| Formula | Symmetry | Case | experiment | Theory | Remark | Result |
|---|---|---|---|---|---|---|
| rubidium palladium sulfide Rb$_2$PdS$_2$ | Immm | - | - | PBEsol | - | arithmetic mean of the Voigt and Reuss shear moduli 17.77 GPa; VRH-averaged elastic modulus E 45.71 GPa; Poisson's ratio from the Hill-averaged bulk and shear moduli 0.286; polycrystalline longitudinal sound velocity 3.659 km/s; S-wave velocity of the polycrystalline material 2.003 km/s |
| Al$_2$INaS$_3$ | Cm | on the lattice of AgAl2S3I | - | r²SCAN | without LO-TO splitting | ω$_{max}$(Γ) 486 cm^-1 |
| L12 FePt$_3$ | - | +3% uniaxial strain along [110], other dimensions held | unstrained FePt3 (Cu3Au type, Pm-3m): ordered moment = 3.3 μB (for Fe, 0 K, saturation moment) | TPSS | not the ground state | density of states within about 0.2 eV of the Fermi energy 1.022 states/eV per atom; ⟨v$_F$⟩ 3.335 10⁵ m/s; spin polarization near the Fermi level -35.37 %; max. atomic spin moment m$_s$ 3.304 μ_B |
| ordered Al$_{0.25}$In$_{0.75}$P$_{0.75}$Sb$_{0.25}$ | Pm | +2.4% uniaxial strain along [100] | - | LDA | - | volume 25.7 Å^3/atom |
| LiAl3As2Se2 | P-4m2 | - | - | v2-sregTM | - | hole effective mass m$_h$* harmonically averaged over directions 0.477 mₑ |
| silver cadmium iodide Ag$_2$CdI$_4$ | P$\bar{4}$2m | - | - | LDA | - | volume 34.2 Å^3/atom |
| Zr-Ta-Ga compound ZrTa$_2$Ga$_4$ | I4/mmm | - | - | MS2 | - | volume 16.8 Å^3/atom |
| cesium potassium copper arsenide Cs$_2$KCu$_3$As$_2$ | R$\bar{3}$m | - | - | r²SCAN | - | average high-frequency dielectric constant 6.193; zero-frequency electronic refractive index (directional average) 2.489 |
| Zr-Ti-Mo-Pd compound ZrTiMoPd | F$\bar{4}$3m | - | - | EAM (force field) | without LO-TO splitting | ω$_{max}$(Γ) 213 cm^-1 |
| HgGa4P4Se | R3m | -0.75% biaxial strain in the (0001) plane | - | PET-MAD-S 1.6 (machine-learned potential) | without LO-TO splitting | ω$_{max}$(Γ) 377 cm^-1 |
| Hf-Ag-Ga compound HfAgGa | P$\bar{6}$m2 | on the lattice of HfPdGa | - | r²SCAN | without LO-TO splitting | ω$_{max}$(Γ) 239 cm^-1 |
| scandium bismuth sulfide ScBiS$_3$ | R3c | - | - | r²SCAN | - | cell parameter a 6.830 Å; unit cell dimension c 17.82 Å; volumetric mass density 4.846 g cm⁻³; average distance from each atom to its closest neighbor 2.600 Å |
| barium zinc tungsten oxide Ba$_2$ZnWO$_6$ | Fm$\bar{3}$m | +2.4% biaxial strain in the (110) plane | unstrained Ba2ZnWO6 (Fm-3m): highest zone-centre phonon = 822 cm⁻¹ (powder, Raman) | PET-OMAD-S (machine-learned potential) | without LO-TO splitting | ω$_{max}$(Γ) 779 cm^-1 |
| La5ScIn2N2 | I4/mmm | - | - | PBEsol | - | S-wave velocity of the polycrystalline material 2.617 km/s; θ$_D$ from elastic constants 297.7 K |
| InCdSb | P63mc | - | - | r²SCAN | - | volume 27.9 Å^3/atom |
| ordered LiTa$_{0.5}$Nb$_{0.5}$O$_3$ | Amm2 | +1% biaxial strain in the (001) plane | - | r²SCAN | - | largest Ta–ligand distance in the first coordination shell 1.979 Å; (001) out-of-plane strain -1.263 % |
| La-Au-Zn compound La$_3$Au$_2$Zn | P4/mmm | - | - | r²SCAN | - | volume 26.7 Å^3/atom |
| Sn3CdO4 | Amm2 | on the lattice of Sn3ZnO4 | - | r²SCAN+rVV10 | - | frequency of the lowest Γ-point optical mode (negative values denote imaginary frequencies) 73.13 cm^-1 |
| Sr-Zn-In-Ga compound SrZnInGa$_2$ | Imm2 | - | - | HSE06 | - | theoretical bandgap energy 0.00 eV |
| La-Pd-Ir-In compound La$_2$PdIrIn$_4$ | Amm2 | - | - | r²SCAN | - | volumetric mass density 9.114 g cm⁻³; average distance from each atom to its closest neighbor 2.844 Å; cell parameter a 7.833 Å; unit cell dimension b 4.558 Å; unit cell dimension c 10.57 Å; avg. distance from Ir to its 9 NNs 2.938 Å |
| GaH$_2$N | R3m | - | - | HSE06+D3(BJ) | - | theoretical direct gap E$_g$,dir 5.060 eV |
| ordered ZnGa$_{0.5}$Al$_{0.5}$ | C2/m | at 12 GPa | - | HSE06 | - | volume 14.3 Å^3/atom |
| Mg2CdZnTe4 | P-4m2 | +2% biaxial strain in the (110) plane | - | N12-SX | - | theoretical direct gap E$_g$,dir 2.304 eV |
| manganese iron cobalt boride MnFeCo$_6$B$_4$ | Amm2 | - | - | PBEsol | - | ΔE$_f$ -0.33 eV atom⁻¹ |
| ordered Cd$_{0.6}$Hg$_{0.4}$S | I$\bar{4}$m2 | - | - | r²SCAN | - | theoretical direct gap E$_g$,dir 0.714 eV |
| Cl$_6$CsGeSb | P312 | - | - | LDA | - | theoretical bandgap energy 2.88 eV |
| GdOH | P4/nmm | - | - | HSE06 | doubtful | hole effective mass m$_h$* harmonically averaged over directions 1.208 mₑ |
| Cl$_6$GeK$_2$ | I4/m | +4.5% shear strain between [100] and [001] | - | HSE06 | - | theoretical bandgap energy 3.37 eV |
| BaCl$_3$S$_3$Sr$_2$Tl$_3$ | Cm | -1% biaxial strain in the (001) plane | - | r²SCAN | - | low-frequency dielectric constant 10.0 |
| copper silver chloride CuAgCl$_2$ | P$\bar{4}$m2 | - | - | r²SCAN | - | volume 22.5 Å^3/atom |
| CO$_3$Sr | R3m | - | CO3Sr (Pnma): formation enthalpy = -1220.1 kJ/mol (298 K) | MACE-MPA-0 (machine-learned potential) | - | ΔE$_f$ -2.44 eV atom⁻¹ |
| Ti-Ni-Zn compound Ti$_4$NiZn | P4/mmm | - | - | optB88-vdW | doubtful: it includes the strain energy of another functional's geometry | ΔE$_f$ -0.25 eV atom⁻¹ |